RPBE run on tetragonal perovskite SrRuO3 (I4/mcm) finished: net moment = 0.39 μB/atom; vs experiment: SrRuO3 (orthorhombic perovskite, Pnma): saturation moment per atom 0.32 μB (single crystal, magnetization)
DFT (r2SCAN) run on Hf3TiNb2N6 (P-3m1) finished: volume = 11.0 Å³/atom
rev-vdW-DF2 run on CrMoO6 (P21/m), biaxial ε_∥ = -1.5%, (001) plane finished: volume = 12.2 Å³/atom
SevenNet-0+D3(BJ) (machine-learned potential) run on alpha-quartz GeO2 (P3221) finished: energy of formation = -1.70 eV/atom; vs experiment: formation enthalpy -131.7 kcal/mol (quartz type)
DFT (PBE) run on ZrTi3O8 (Cm), -3% biaxial strain in the (100) plane finished: lattice constant a = 12.86 Å, lattice constant b = 3.712 Å, lattice constant c = 6.531 Å, density = 4.011 g/cm³, mean distance to the nearest neighbour = 1.872 Å, shortest distance from O to its first shell of neighbours = 1.742 Å
DFT (PBEsol) run on NiAl2 (P-3m1) finished: energy of formation = -0.30 eV/atom
MACE-MPA-0+D3(BJ) (machine-learned potential) run on ZnSnO3 (P2/c) finished: shear modulus (Hill average) = 40.82 GPa, Young's modulus (Hill average) = 111.0 GPa, Poisson's ratio (Hill average) = 0.359, longitudinal speed of sound in a polycrystal = 5.236 km/s, transverse speed of sound in a polycrystal = 2.454 km/s, elastic Debye temperature = 365.7 K
DFT (PBE) run on Zr3Si5C8 (P3m1) finished: energy of formation = -0.04 eV/atom